With WC, we obtain for SrTiO3 (space group I4/m) a theoretical energy band gap of 2.9 eV. In experiments on SrTiO3 (perovskite, Pm-3m), the band gap is 3.25 eV (indirect).
Calculations on YCo2Al2 (space group I4/mmm) with mBEEF yield an enthalpy of formation of -0.4 eV per atom.
Calculations on AgNi₈In₃ (space group R3m, rhombohedral) with PET-OMAD-S (machine-learned potential) yield a mean atomic volume of 13 Å^3/atom.
Calculations on Sr₂Bi₂O₂Se₃ (space group C2/m, monoclinic) with PET-OMAD-S (machine-learned potential) yield a mean atomic volume of 24 Å^3/atom. Experiment gives Sr2Bi2O2Se3 (P21/c) a volume of 24.33 Å³/atom (295 K, diffraction).
Calculations on moissanite-6H (silicon carbide) (+1.5% shear strain between [1-100] and [11-20]) with DFT-PBEsol yield an orientationally averaged effective hole mass (harmonic average) of 0.705 mₑ, a median photon energy of the optical transitions of 7.183 eV, a strain energy Es of 1.381 meV/atom and a shear component of the stress tensor of 2.821 GPa. Experimentally, unstrained SiC (6H, P63mc) has a hole mass of 1 m_e (single overall value).
Calculations on Ga₄B₃As₇ (space group R3m, rhombohedral) (-2% biaxial strain in the (0001) plane) with GW (G0W0 from r²SCAN) yield a theoretical direct band gap of 1.186 eV.
With r²SCAN+SOC, we obtain for Ta₄AlPb (space group I422, tetragonal) an enthalpy of formation of 0.2 eV per atom.
Calculations on Au₂MgSiS₃Se (space group Cm, monoclinic) with GW (G0W0 from HSE06) yield a theoretical energy band gap of 2.3 eV.
Calculations on Ag₈Cu (space group C2/m, monoclinic) (+1.5% biaxial strain in the (100) plane) with DFT-PBEsol yield a mean atomic volume of 16 Å^3/atom.
Calculations on 4H-gallium selenide (+1.2% shear strain between [11-20] and [0001]) with HSE06+D3 yield a theoretical energy band gap of 1.9 eV. In the lab, GaSe (P63mc) shows a band gap of 2.3 eV (film, 3 layers, 77 K, scanning tunnelling spectroscopy).
Calculations on Ag₄CuCl₅ (space group R3m, rhombohedral) with DFT-PBEsol yield a theoretical energy band gap of 0.3 eV.
With PBEsol+D3(BJ), we obtain for Ca₂Al₂Se₃Te₂ (space group P3̄m1, trigonal) (remark: doubtful: it includes the strain energy of another functional's geometry) an enthalpy of formation of -1.1 eV per atom.
Calculations on Rb₂GeH₅F (space group I4mm, tetragonal) with DFT (r2SCAN) yield a theoretical energy band gap of 2.2 eV.
With DFT (LDA), we obtain for Ca2HfNb3Ir4 (space group C222) an average DOS within approximately ±0.2 eV of the Fermi level of 0.400 states/eV per atom.
With DFT-PBEsol, we obtain for Hf₂Cu₂GaSiAs₂ (space group P4̄m2, tetragonal) an elastic modulus C33 of 178.3 GPa, an elastic modulus C44 of 84.91 GPa, a Poisson's ratio νH in the Hill approximation of 0.260, a longitudinal wave velocity of the polycrystalline aggregate of 4.977 km/s, an isotropic aggregate VS of 2.833 km/s and a θD from elastic constants of 374.9 K.
With DFT (r2SCAN), we obtain for Zr4SiN5 (space group R-3m) (at 2 GPa) a mean atomic volume of 11 Å^3/atom.
Calculations on Co₂AlInO₈ (space group P1̄, triclinic) (no spin) with DFT (r2SCAN) yield a lattice constant a of 4.612 Å, a lattice constant c of 5.158 Å, a crystallographic density Dx of 5.654 g/cc and a nearest-neighbor distance averaged over all atoms of 1.862 Å.
Calculations on AgCd₂AlSe₄ (space group Cm, monoclinic) with PET-OMat-S (machine-learned potential) yield a K0 of 44 GPa.
With BLYP, we obtain for NbRh (space group P2/m, monoclinic) a theoretical energy band gap of 0.0 eV. Experimentally, NbRh (phase not stated) has a band gap of 0 eV (a metal, no gap).
With DFT-PBEsol, we obtain for NiTi (space group P31m) a mean atomic volume of 13 Å^3/atom. When NiTi (P21/m) is measured, the volume is 13.64 Å³/atom (diffraction).
With MACE-MPA-0 (machine-learned potential), we obtain for HfCu₄Cd (space group F4̄3m, cubic) a frequency of the lowest Γ-point optical mode (negative values denote imaginary frequencies) of 86.53 cm-1.
Calculations on 6H-zinc sulfide (space group P6₃mc, hexagonal) (-2% biaxial strain in the (10-10) plane) with DFT-PBEsol yield a mean atomic volume of 19 Å^3/atom. In experiments on unstrained ZnS (10-layer polytype, P63mc), the volume is 19.76 Å³/atom (diffraction).
Calculations on Zr₂Ti₂MoC₄ (space group Cm, monoclinic) (-4.5% biaxial strain in the (001) plane) with DFT (r2SCAN) yield a maximum distance from C to its first-shell neighbors of 2.357 Å and a strain perpendicular to the (001) plane of 2.467 %.
Calculations on NaBaVF₆ (space group P312, trigonal) (+0.5% biaxial strain in the (0001) plane) with DFT (r2SCAN) yield a mean atomic volume of 16 Å^3/atom.